Simulation summary

Q: What does WC give for LiAgCrO4 in I-4 (+1.2% uniaxial strain along [001])?
A: The mean atomic volume is 14 Å^3/atom.

Task: estimate the PBEsol result for orthorhombic FeCo2Ni5 in Cmmm.
Answer: calculated band gap 0.0 eV

Task: estimate the HSE12 result for tetragonal Zr2RuGe2 in P4/mbm.
Answer: density of states within about 0.2 eV of the Fermi energy 0.207 states/eV per atom

Q: What does HSE06 give for trigonal Rh5Mn in P-3m1 (remark: doubtful)?
A: The E_f is -0.1 eV/atom.

Q: What does MACE-MPA-0 (machine-learned potential) give for rhombohedral KScIn2Br6 in R3 (R3 ordering, 70% unlike pairs)?
A: The mean atomic volume is 39 Å^3/atom.

Task: estimate the PET-MAD-S 1.6 (machine-learned potential) result for orthorhombic Fr8Pd4SbP3 in Imm2.
Answer: mean atomic volume 37 Å^3/atom

Task: estimate the r2SCAN+D3(BJ)-ATM result for orthorhombic NbWPtCu in Pmm2 (pressurized to 16 GPa).
Answer: mean atomic volume 14 Å^3/atom

Task: estimate the DD-r2SCANH result for orthorhombic Lu3NbO7 in Pnma (at the lattice parameters of La3NbO7).
Answer: calculated Eg^dir 5.138 eV
As measured, unstrained Lu3NbO7 (alloy, Fm-3m) has a band gap of 3.8 eV (absorption edge in optical transmission).

Q: What does r2SCAN-L give for cubic Cu7Cd in Fm-3m (at the lattice parameters of Cu7In)?
A: The density of states within about 0.2 eV of the Fermi energy is 0.318 states/eV per atom.

Q: What does PBEsol+D3 give for tetragonal Zn4BiSe2Cl in I4/mmm?
A: The density of states within about 0.2 eV of the Fermi energy is 0.347 states/eV per atom.

Task: estimate the rVV10 result for tetragonal CFN in I4mm (pressurized to 4 GPa).
Answer: calculated band gap 5.4 eV

Task: estimate the v2-sregTM result for trigonal CaCu2Se2 in P-3m1.
Answer: harmonic mean of the directional hole effective masses 0.314 m_0

Q: What does PBEsol give for Al2Ga3N3As2 in C2 (+3% biaxial strain in the (001) plane, other dimensions held) (remark: doubtful)?
A: The harmonic mean of the directional hole effective masses is 0.210 m_0.

Task: estimate the r2SCAN result for orthorhombic BaAu2 in Imma (at the lattice parameters of BaHg2).
Answer: calculated band gap 0.0 eV

Q: What does r2SCAN give for orthorhombic Sc3ZnS in Cmcm?
A: The mass per unit volume is 3.851 g/cm³, the mean distance to the closest neighbouring atom is 2.566 Å, the unit cell dimension a is 3.626 Å, the b-axis length is 11.69 Å, the lattice constant c is 9.450 Å and the ⟨dNN⟩ (S site, 6-fold coordination) is 2.512 Å.

Task: estimate the HSE06 result for tetragonal Li2MnSnSe4 in I-4 (under biaxial strain of +3% in the (110) plane).
Answer: calculated band gap 2.4 eV
Experimentally, unstrained Li2MnSnSe4 (orthorhombic) has a band gap of 2.03 eV.